DFT results

Task: estimate the HSE06+D3 result for Li2PdCl6 (#148).
Answer: calculated bandgap 2.82 eV

Task: estimate the r2SCAN+rVV10 result for the (111) facet of PtPbBi (#216).
Answer: surface energy γ 0.65 J m⁻²

Q: What does r2SCAN give for SrTe3O8 (#84)?
A: The mean atomic volume is 13.3 Å^3/atom.
In the lab, it shows a volume of 13.15 Å³/atom (295 K, diffraction).

Task: estimate the RPBE result for the (010) facet of CrB-type vanadium monoboride (#63).
Answer: DFT-RPBE adsorption energy E_ads of H -0.63 eV

Q: What does HSE (33% exact exchange) defect energies in mass action give for GaSb:Cd,Se ([Cd] = 10^19.3 cm⁻³, [Se] = 10^18.3 cm⁻³) grown at 400 °C with anion share 0?
A: The log10 of the hole concentration in cm⁻³ is 19.25, the log₁₀ of the charge carried by compensating defects in e per cm³ is 16.11 and the thermodynamic supersaturation is 0.211 eV.

Q: What does r2SCAN+rVV10 give for NaLiTiF6 (#149)?
A: The energy separation between the highest and second-highest valence bands at the VBM k-point is 0.17 eV, the smallest vertical gap to the next band up among states near the conduction band edge is 0.00 eV and the minimum splitting between the top two valence bands near the VBM is 0.00 eV.

Q: What does HSE06 give for pyrite iron disulfide?
A: The calculated direct band gap is 2.18 eV.

Q: What does r2SCAN give for PtSi53 (#160)?
A: The theoretical density is 2.57 g cm⁻³, the atomization energy per atom is 4.68 eV/atom and the Fermi-level density of states is 0.117 per eV per atom.

Q: What does r2SCAN give for LuRu4B4 (I41/acd)?
A: The formation energy is -0.52 eV/atom.

Task: estimate the r2SCAN result for the (001) facet of Ca3Cu2Si2 (#71).
Answer: surface energy γ 0.51 J m⁻²

Task: estimate the r2SCAN+rVV10 result for LaThNi2 (Pmmn).
Answer: magnetic moment per atom 0.00 Bohr magnetons per atom

Task: estimate the r2SCAN result for LiCaPtSn (#216).
Answer: mean atomic volume 19.2 Å^3/atom